BiCuP2Se6 (P-31c): theory against experiment

Band gap
- calculated, HSE06: 1.69 eV
- calculated, GLLB-SC: 1.78 eV
- calculated, revPBE+D3: 0.53 eV
- calculated, HSE06+D3: 1.77 eV
- calculated, r2SCAN+D4: 0.99 eV
- calculated, PBE+D3(BJ): 0.56 eV
- calculated, r2SCAN+rVV10: 0.95 eV
- experiment: 1.2 eV (powder, 295 K, diffuse reflectance)

Lattice constant a
- calculated, PBE+D3(BJ): 6.521 Å
- experiment: 6.541 Å (single crystal, 293 K, single-crystal X-ray diffraction)

Volume
- calculated, MACE-MPA-0+D3(BJ) (machine-learned potential): 24.26 Å³/atom
- calculated, HSE06+D3: 23.21 Å³/atom
- calculated, r2SCAN+D4: 24.82 Å³/atom
- calculated, PBE+D3(BJ): 23.8 Å³/atom
- calculated, r2SCAN+rVV10: 24.64 Å³/atom
- experiment: 24.57 Å³/atom (293 K, diffraction)

Lattice constant c
- calculated, PBE+D3(BJ): 12.93 Å
- experiment: 13.263 Å (single crystal, 293 K, single-crystal X-ray diffraction)